Computed values

Crystal	Space group	Case	experimental value	Method	Remark	Result
monoclinic V3Zn6AlGa2	C2/m, monoclinic	-	-	r²SCAN+SOC	-	E_form -0.2 eV atom⁻¹
tetragonal FeMn3Al4	P4/mmm, tetragonal	-	-	SCAN	-	net spin moment 1.0 μ_B/atom
AlGa3O6	Cm	-	-	DFT (PBEsol)	-	Hill-averaged shear modulus GH 77.83 GPa; VRH-averaged elastic modulus E 203.3 GPa; highest Γ-point phonon frequency of the simulation cell 757.5 1/cm; mixing enthalpy with respect to C2/m Ga2O3 and C2/m Al2O3 16.51 meV atom⁻¹; Poisson's ratio (Hill) 0.306; polycrystalline longitudinal sound velocity 7.231 km s⁻¹
D022 TaPd3	I4/mmm, tetragonal	+2.4% uniaxial strain along [100]	-	v2-sregTM	-	electronic density of states near the Fermi level (within about 0.2 eV) 0.369 states/eV per atom; average Fermi velocity 5.215 10⁵ m/s
tetragonal MoCr7	I4/mmm, tetragonal	-2% biaxial strain in the (001) plane	-	MACE-MPA-0 (machine-learned potential)	without LO-TO splitting	highest phonon wavenumber at q = 0 (without LO–TO splitting) 341 1/cm
Zn2Sn2BiP2As	C2	-	-	DFT-LDA	-	E_form -0.1 eV atom⁻¹
InGa2NAs2	Imm2	-	-	r2SCAN meta-GGA	-	lattice parameter a 3.806 Å; unit-cell edge length b 3.894 Å; unit-cell parameter c 16.19 Å; mass per unit volume 5.786 g/cm³; mean distance to the closest neighbouring atom 2.282 Å; shortest N–X distance (X in the first shell) 2.116 Å
rhombohedral MoBr3	R-3c, rhombohedral	-	MoBr3 (Pmmn): volume = 28.53 Å³/atom (diffraction)	HSE06 hybrid DFT	not the ground state	average volume per atom 27 Å³ per atom
rhombohedral Sn5SSe2Te2	R-3m, rhombohedral	-	-	PET-OMat-S (machine-learned potential)	-	minimum optical phonon frequency ω_min at the Γ point (imaginary modes negative) -47.25 1/cm
trigonal C2GeSi	P3m1, trigonal	-	-	r2SCAN meta-GGA	-	mass per unit volume 4.152 g/cm³; mean distance to the closest neighbouring atom 1.849 Å; lattice parameter a 2.922 Å; unit-cell parameter c 13.49 Å; mean distance d_avg of the 4 nearest atoms from the C site 1.797 Å
Y3AlN	Pm-3m	-1.6% biaxial strain in the (111) plane	-	TM	-	electronic density of states near the Fermi level (within about 0.2 eV) 0.394 states/eV per atom; energy difference ΔE with respect to the unstrained lattice 7.556 meV atom⁻¹; mean in-plane stress σ∥ (positive = tensile) -3.540 GPa
Cd2AlPO2	Cmc21	-	-	DFT (PBEsol)	-	E_form -1.1 eV atom⁻¹